1. HfSi2GeO8 (space group Cmm2): DFT-PBEsol (remark: without LO-TO splitting) top zone-centre optical mode 882 cm-1
2. Ca3SeC3 (space group Cmmm, no. 65), +1% strain applied along the [010] axis: DFT-HSE06 (remark: without LO-TO splitting) top zone-centre optical mode 1674 cm-1
3. InAl4P5 (space group R3m): DFT-r2SCAN (remark: without LO-TO splitting) top zone-centre optical mode 476 cm-1
4. MAX-phase V2GaC, (0001)-plane biaxial strain: +3%, cell clamped out of plane: DFT-r2SCAN (remark: without LO-TO splitting) top zone-centre optical mode 653 cm-1
5. Cs4IrO4 (space group C2/m, no. 12): MACE-MPA-0 (machine-learned potential) (remark: without LO-TO splitting) top zone-centre optical mode 635 cm-1
6. famatinite-type Cu3SbSe4: DFT-r2SCAN (remark: without LO-TO splitting) top zone-centre optical mode 206 cm-1
7. In2S3 (space group C2/m): PET-OMat-S (machine-learned potential) (remark: without LO-TO splitting) top zone-centre optical mode 293 cm-1 [experimental value: In2S3 (tetragonal defect spinel, I41/amd): highest zone-centre phonon 367 cm⁻¹ (Raman scattering)]
8. ScRhAu2 (space group P4/mmm, no. 123): PET-MAD-S 1.6 (machine-learned potential) (remark: without LO-TO splitting) top zone-centre optical mode 219 cm-1